Simulation summary

Formula; Space group; Case; Theory; Remark; Result; experiment
lithium calcium germanate; I-42m; -; the study of doping limits (r²SCAN+rVV10, against HSE06's band edges); -; E_CBM − E_pin for n-type doping 1.31 eV; -
AlHO4Sr3; I4/mcm; -; an estimate of Ce³⁺'s light (r²SCAN+U ΔSCF and a learned potential's force constants, scaled to measurement); -; estimated Eem (Ce³⁺, 5d→4f) 3.07 eV; -
TiMn15Ni16; Fm-3m; -; r2SCAN meta-GGA; -; heat of formation -0.29 eV per atom; -
Ga2Ti2O7; P21/c; N on O's site; r²SCAN, against HSE06's band edges; -; "depth of the donor charge transition level from the CBM 2.64 eV; N defect level depth (deepest level) 2.47 eV; acceptor ionisation energy (EA − EV) 2.56 eV"; -
ordered Mg0.8Cd0.2S (11-20) surface; R3m; -; r2SCAN meta-GGA; -; surface formation energy 0.62 J m⁻²; -
GaAlSbAs; R3m; -; HSE06 hybrid DFT; -; computed bandgap 0.22 eV; -
ordered NiGe0.25Si0.75; P21/m; -; revTPSS; -; V/N 12.0 Å³ per atom; -
CdCu2GeS2Te2; C2; interstitial Cl atom (Cl_i); r²SCAN, against HSE06's band edges; -; "depth of the donor charge transition level from the CBM 0.70 eV; acceptor ionisation energy (EA − EV) 0.70 eV; deepest defect transition level, from the nearer of the VBM and CBM 0.35 eV"; -
Ti2CrRh; P4/mmm; -; r2SCAN meta-GGA; -; heat of formation -0.47 eV per atom; -
SrLaMgTaO6; Pc; -; r2SCAN meta-GGA; -; bulk modulus K 149 GPa; -
Ca2LaRuO6; Pc; (111) surface; r2SCAN meta-GGA; -; surface formation energy 1.22 J m⁻²; -
BeSb2Sn (110) surface; I-42d; -; r²SCAN+rVV10; -; ionization energy 4.73 eV; -
Ba2Li3MgSb4; P-4m2; -; r2SCAN meta-GGA; -; "mass per unit volume 4.95 g cm⁻³; energy above the lowest-energy combination of other phases -20 meV per atom; cohesive energy of the solid 3.04 eV per atom; electronic density of states at the Fermi level N(EF) 0.08 per eV per atom"; -
AsCdK; P4/nmm; -; an optimally tuned hybrid (PBE-based, with a spin-orbit correction); -; computed difference between the minimum direct gap and the fundamental gap with the optimally tuned hybrid functional 0.00 eV; -
AgInS5Zn3; P1; interstitial Cu atom (Cu_i); r²SCAN, against HSE06's band edges; -; "depth of the donor charge transition level from the CBM 0.10 eV; acceptor ionisation energy (EA − EV) 2.30 eV; deepest defect transition level, from the nearer of the VBM and CBM 0.10 eV"; -
AgBi2O4Rb; C2/m; -; r2SCAN meta-GGA; -; V/N 21.0 Å³ per atom; -
BaGa3Os (100) surface; Pm-3m; -; r2SCAN meta-GGA; -; surface formation energy 0.94 J m⁻²; -
RbCrV2O7; P2/c; -; r²SCAN+rVV10; the magnetic order is undecided; "maximum atomic magnetic moment μ_max 2.31 Bohr magnetons; saturation magnetic polarisation Js 0.26 T; energy gain of the FM state over the most stable alternative spin configuration 0.0 meV per magnetic atom"; -
farringtonite magnesium phosphate; -; -; r²SCAN+rVV10; -; "mass per unit volume 2.79 g cm⁻³; energy above the lowest-energy combination of other phases 9 meV per atom; cohesive energy of the solid 5.61 eV per atom"; density = 2.76 g/cm³ (farringtonite)
O8Sr2Ti3; C2/m; Ni at the Ti position (Ni_Ti); r²SCAN, against HSE06's band edges; -; "depth of the donor charge transition level from the CBM 3.62 eV; acceptor ionisation energy (EA − EV) 2.46 eV; deepest defect transition level, from the nearer of the VBM and CBM 2.04 eV"; -
BiGeTe3; R-3; -; evGW0; -; computed bandgap 0.67 eV; -
Y3C; Immm; -; r²SCAN+rVV10; -; heat of formation -0.27 eV per atom; -
B2Fe2Tb (100) surface; I4/mmm; slab: large; r2SCAN meta-GGA; -; r²SCAN adsorption energy of F -2.727 eV; -
Gd2O5Zr; P21/c; -; HSE06 hybrid DFT; -; computed bandgap 5.53 eV; -
Er5Pd2Sc2Te2; Imm2; -; r2SCAN meta-GGA; -; V/N 25.1 Å³ per atom; -
Bi2O4Sr; C2/m; -; r²SCAN+rVV10; -; "mass per unit volume 7.59 g cm⁻³; energy above the lowest-energy combination of other phases -23 meV per atom; cohesive energy of the solid 4.51 eV per atom"; density = 7.392 g/cm³ (from XRD lattice parameters)
Hf4Co7Ge6; Im-3m; -; r2SCAN meta-GGA; -; bulk modulus K 175 GPa; -
gallium vanadate (112) surface; Cmcm; -; r²SCAN+U+rVV10; -; surface formation energy 0.77 J m⁻²; -
CrGe; P213; (210) surface; r2SCAN meta-GGA; -; electron work function 4.54 eV; -
Ca3MgO; Pm-3m; -; r2SCAN meta-GGA; -; "mass per unit volume 2.19 g cm⁻³; energy above the lowest-energy combination of other phases 84 meV per atom; cohesive energy of the solid 3.40 eV per atom; electronic density of states at the Fermi level N(EF) 0.52 per eV per atom"; -
C2Nb2Ti; C2/c; -; r2SCAN meta-GGA; -; "mass per unit volume 6.64 g cm⁻³; energy above the lowest-energy combination of other phases 53 meV per atom; cohesive energy of the solid 7.26 eV per atom; electronic density of states at the Fermi level N(EF) 0.66 per eV per atom"; -
Al4CoSr; Pmma; -; r2SCAN meta-GGA; -; "mass per unit volume 3.74 g cm⁻³; energy above the lowest-energy combination of other phases 26 meV per atom; cohesive energy of the solid 3.84 eV per atom; electronic density of states at the Fermi level N(EF) 0.36 per eV per atom"; -